Simulation summary

compound	space group	theory	remark	ΔHf [eV per atom]	experimental value
lanthanum palladium gold silicide La2PdAuSi4	Amm2	MACE-MPA-0 (machine-learned potential)	-	-0.59	-
B2 nickel monoaluminide	-	r2SCAN meta-GGA	doubtful: it includes the strain energy of another functional's geometry	-0.67	formation enthalpy -117.6 kJ/mol (298 K)
sodium magnesium phosphide NaMgP	P63mc	GGA-PBEsol	-	-0.44	-
Cd5Ga3 intermetallic	R-3m	GGA-PBEsol	-	0.04	-
Y2CrNi5 intermetallic	R3m	GGA-PBE	-	-0.26	-
AuCu3-type Sn3Y	-	GGA-PBEsol	-	-0.52	formation enthalpy -209.2 kJ/mol, or -0.5421 eV/atom (calorimetry)
potassium tantalum bismuth oxide K2TaBiO6	Amm2	revTPSS	doubtful: it includes the strain energy of another functional's geometry	-1.83	-
GeNiSiV	Pmn21	GGA-PBEsol	-	-0.24	-